Q: What does rev-vdW-DF2 give for trigonal Al2SSe2 (space group #164)?
A: The bulk modulus is 39 GPa.

Task: estimate the GFN1-xTB (tight binding) result for cubic ZnRh7 (space group #225).
Answer: longitudinal speed of sound in a polycrystal 4.907 km/s, transverse speed of sound in a polycrystal 2.660 km/s and elastic Debye temperature 366.1 K

Q: What does N12-SX give for Ge3S2Te4 (space group P3m1) (at 4 GPa)?
A: The density of states within about 0.2 eV of the Fermi level is 0.431 states/eV per atom.

In the lab, SiO2 (amorphous) shows an electron mass of 0.5 m_e (film, tunnelling effective mass, thermally grown thin oxide, Fowler-Nordheim tunnelling).
Q: What does HSE06 hybrid DFT give for high tridymite (SiO2) (+0.75% shear, axes [11-20] and [0001])?
A: The electron effective mass is 0.60 m_e.

Q: What does r2SCAN meta-GGA give for orthorhombic Au2CoGeS4 (space group #31) (remark: not the ground state)?
A: The volume is 21 Å³/atom.

Experimentally, unstrained LuVO4 (I41/amd) has a band gap of 3.87 eV (luminescence excitation spectra).
Task: estimate the HSE06 hybrid DFT result for scheelite-type LuVO4 (space group I41/a) (+0.8% biaxial strain in the (001) plane).
Answer: calculated band gap 4.3 eV

Task: estimate the r2SCAN meta-GGA result for rhombohedral GdAlH6 (space group #166).
Answer: lowest optical phonon at the zone centre (negative if imaginary) -170.9 cm⁻¹

Q: What does r²SCAN+rVV10 give for monoclinic TaHf2S3Se3 (space group #8)?
A: The density is 7.083 g/cm³, the mean distance to the nearest neighbour is 2.539 Å, the lattice constant a is 13.61 Å, the lattice constant b is 3.587 Å, the lattice constant c is 8.770 Å and the β of the conventional cell is 107.5 °.